DFT results

alpha-quartz SiO2 (P3_221) by PW91 -> volume per atom 13.4 A^3/atom [measured: volume 13.03 Å³/atom (diffraction)]
Bi2GaTl (P4/mmm), same cell size and shape as TlInBi2 by DFT (LDA) (remark: doubtful) -> Fermi-surface average of vF 6.102 10⁵ m/s
Co3NiSi8 (I4/mmm), -0.75% uniaxial strain along [110] by DFT-PBE -> mean transverse normal strain 0.241 %
Ti2S3Te (P3m1) by PBE+D3(BJ) -> calculated energy band gap 0.00 eV
L12 TiPd3 (Pm-3m) by PBEsol+SOC (remark: doubtful) -> density of electronic states g(E) within roughly 0.2 eV on either side of the Fermi level 0.344 states/eV per atom
Mn3Al (I4/mmm), -2% biaxial strain in the (001) plane by DFT-r2SCAN -> density of electronic states g(E) within roughly 0.2 eV on either side of the Fermi level 0.572 states/eV per atom, Fermi-surface average of vF 3.120 10⁵ m/s, spin polarisation of the electronic states near the Fermi level -69.68 %, maximum atom-resolved spin moment 3.594 Bohr magnetons, E(ε) − E(0) 6.024 meV per atom, average of the two in-plane principal stresses (tension taken as positive) -3.687 GPa
trigonal Te (P3_221) by PBE+D3(BJ) -> volume per atom 32.1 A^3/atom [measured: volume 33.77 Å³/atom (diffraction)]
Ni2Co3Si10 (C2/m), -1% [001] uniaxial strain by PET-OMat-S (machine-learned potential) -> E(ε) − E(0) 0.699 meV per atom, uniaxial stress (+ tensile, − compressive) -1.768 GPa